Simulation summary

* hexagonal Al$_5$Ba$_4$CaSn (P-6m2): r2SCAN volume 30.8 Å³/atom
* trigonal AsFeO$_4$ (P3$_1$21): r2SCAN+U volume 14.7 Å³/atom; vs experiment: AsFeO4 (P21/c): volume = 12.36 Å³/atom (diffraction)
* monoclinic C$_8$H$_7$FO$_2$ (P2$_1$/c): r2SCAN+rVV10 volume 9.3 Å³/atom
* tetragonal BaCuP$_2$Pd (I-4m2): r2SCAN volume 18.5 Å³/atom
* orthorhombic CuNaPuS$_3$ (Cmcm): r2SCAN volume 21.5 Å³/atom
* hexagonal As$_4$AtKO$_6$ (P6/mmm): r2SCAN+rVV10 volume 18.4 Å³/atom
* trigonal O$_6$PbPuRh (P-31c): r2SCAN+U volume 14.7 Å³/atom
* rhombohedral Cu$_3$Ni$_2$Pd (R-3m): r2SCAN volume 11.8 Å³/atom
* Ta4NbRu (Cmmm): r2SCAN volume 17.1 Å³/atom
* Ba2Cu5Al5 (Amm2): r2SCAN volume 19.1 Å³/atom
* AgAu3Zn2 (Cmmm): r2SCAN volume 16.3 Å³/atom
* tetragonal Pt$_2$Si$_2$U (P4/nmm): r2SCAN volume 17.5 Å³/atom; vs experiment: volume = 17.07 Å³/atom (diffraction)
* V4Ru3Rh (P4/mmm): r2SCAN volume 13.6 Å³/atom
* monoclinic Ba$_2$O$_6$PoPu (C2/m): r2SCAN volume 16.9 Å³/atom
* orthorhombic BaS$_3$Sr$_2$ (Immm): r2SCAN+rVV10 volume 29.1 Å³/atom
* orthorhombic Mn$_5$Rh$_6$Ti (Cmmm): r2SCAN volume 14.1 Å³/atom
* monoclinic Bi$_2$Pd$_3$S$_2$ (C2/m): r2SCAN volume 21.3 Å³/atom
* CoNi4Rh2Ir (P2/m): r2SCAN volume 12.1 Å³/atom
* tetragonal IrPd$_3$Sn$_4$Sr$_2$ (P-4m2): r2SCAN volume 22.9 Å³/atom
* triclinic C$_{16}$H$_{20}$CoN$_{14}$ (P-1): r2SCAN+rVV10 volume 8.8 Å³/atom
* tetragonal GaPt$_4$Sn$_3$Sr$_2$ (P-4m2): r2SCAN volume 22.4 Å³/atom
* rhombohedral C$_{22}$H$_{28}$Cl$_6$O$_9$ (R3m): r2SCAN+rVV10 volume 10.1 Å³/atom
* orthorhombic CsLiNd$_2$Se$_4$ (Cmcm): r2SCAN+rVV10 volume 29.5 Å³/atom
* tetragonal Cl$_2$O$_2$Sr$_2$Zn (I4/mmm): r2SCAN volume 18.0 Å³/atom